{"formula": "ZrTe3O8", "sg": "Ia-3, no. 206", "xc": "HSE06", "heat of formation [eV atom⁻¹]": -1.63}
{"formula": "Ba2B6O13H4", "sg": "P2_1, no. 4", "xc": "vdW-DF2", "heat of formation [eV atom⁻¹]": -2.42}
{"formula": "tetragonal trinickel phosphide", "xc": "MS2", "a [Å]": 8.850, "c lattice constant [Å]": 4.308, "measured": "a = 8.954, c = 4.386 Å (tI32)"}
{"formula": "DyCuGe", "sg": "P63mc", "xc": "AM05", "a [Å]": 4.213, "c lattice constant [Å]": 7.060, "measured": "a = 4.231, c = 7.179 Å (polycrystal, 300 K, powder XRD)"}
{"formula": "NbFeSb", "sg": "F-43m", "xc": "PBE", "a [Å]": 5.958, "measured": "a = 5.956 Å (300 K, powder XRD)"}
{"formula": "scheelite-type SrMoO4", "sg": "I41/a", "xc": "LDA", "remark": "without LO-TO splitting", "highest Γ-point phonon frequency [cm-1]": 900, "measured": "highest zone-centre phonon 886 cm⁻¹ (powder, FT-Raman)"}
{"formula": "V2GeC MAX phase", "xc": "revPBE+D3", "remark": "without LO-TO splitting", "highest Γ-point phonon frequency [cm-1]": 709}
{"formula": "cubic perovskite barium zirconate", "xc": "BLYP", "volume [Å³ per atom]": 15.6, "measured": "volume 14.73 Å³/atom (diffraction)"}
{"formula": "B2 cesium iodide", "xc": "BLYP", "Γ-point TO mode frequency [cm-1]": 35.6, "measured": "zone-centre TO phonon 63.7 cm⁻¹ (table mostly at 300 K)"}
{"formula": "Zr2Ga", "sg": "I4/mcm", "xc": "HSE06", "a [Å]": 6.711, "c lattice constant [Å]": 5.425, "measured": "a = 6.712, c = 5.443 Å (CuAl2 type)"}
{"formula": "fcc platinum", "xc": "r²SCAN+D4", "C33 [GPa]": 342, "C44 [GPa]": 59.0, "C66 [GPa]": 59.0, "measured": "C44 76.5 GPa (fcc)"}
{"formula": "rhombohedral titanium trifluoride", "xc": "OFR2", "a [Å]": 5.186, "c lattice constant [Å]": 13.824, "measured": "a = 5.434, c = 13.642 Å (diffraction)"}
{"formula": "MoPt2-type VPt2", "sg": "Immm", "xc": "r²SCAN+rVV10", "site-resolved spin magnetic moment of V [Bohr magnetons]": 1.02}
{"formula": "NdVO4 (neodymium vanadate)", "sg": "I4_1/amd, no. 141", "xc": "PBE", "remark": "the highest of several in any direction", "LO(Γ) frequency [cm-1]": 915}
{"formula": "CoPS3", "sg": "C2/m", "xc": "HSE06+D3", "remark": "D3 may have made this false", "heat of formation [eV atom⁻¹]": -0.56}
{"formula": "C14 Mn2Sc", "sg": "P6_3/mmc, no. 194", "xc": "r²SCAN0", "heat of formation [eV atom⁻¹]": -0.03}
{"formula": "V2ZnBa2O8", "sg": "P2_1/c, no. 14", "xc": "r²SCANh", "calculated direct gap Eg^dir [eV]": 4.89}
{"formula": "ThOS", "sg": "P4/nmm", "xc": "HSE06+D3", "a [Å]": 3.921, "c lattice constant [Å]": 6.671, "measured": "a = 3.95, c = 6.74 Å"}
{"formula": "rock-salt lanthanum monosulfide", "xc": "r²SCAN0", "remark": "the same as its TO mode, since it is a metal in this method", "LO(Γ) frequency [cm-1]": 267}
{"formula": "MnNb2O6", "sg": "Pbcn", "xc": "r²SCANh", "calculated direct gap Eg^dir [eV]": 3.26}
{"formula": "Lu7CsS11", "sg": "Cmce, no. 64", "xc": "revPBE", "heat of formation [eV atom⁻¹]": -1.95}
{"formula": "Co2B (dicobalt boride)", "sg": "I4/mcm, no. 140", "xc": "revPBE+D3", "site-resolved spin magnetic moment of Co [Bohr magnetons]": 1.00, "measured": "ordered moment 0.8 μB (tetragonal CuAl2-type, for Co)"}
{"formula": "tetragonal germanium dioxide", "xc": "vdW-DF-cx", "K0 [GPa]": 229, "measured": "bulk modulus 257.6 GPa (rutile, ultrasonics)"}
{"formula": "Ba3MgNb2O9", "sg": "P-3m1", "xc": "B3LYP", "calculated VBM–CBM gap [eV]": 4.63}